Computed values

orthorhombic cadmium titanate (Pmc2₁) was studied in DFT (r2SCAN), where its ΔE_f equals -2.52 eV/atom. When CdTiO3 (R-3) is measured, the formation enthalpy is -1231 kJ/mol, or -2.551 eV/atom (298 K, Barin's thermochemical tables).
Within r2SCAN+rVV10, monoclinic PdNb₂Se₆ (C2/m) is found to have a magnetic moment per atom of 0.00 μ_B/atom.
orthorhombic ScCoSi₂ (Cmcm) was studied in DFT (r2SCAN), where its crystallographic density D_x equals 4.85 g/cc, its E_coh equals 5.21 eV/atom and its DOS(E_F) equals 0.235 per eV per atom.
Within DFT (r2SCAN), orthorhombic lanthanum fluoride (Pmmn) is found to have a theoretical minimum vertical gap between the valence and conduction bands of 6.28 eV. As measured, LaF3 (P-3c1) has a band gap of 10.0 eV (approximate value).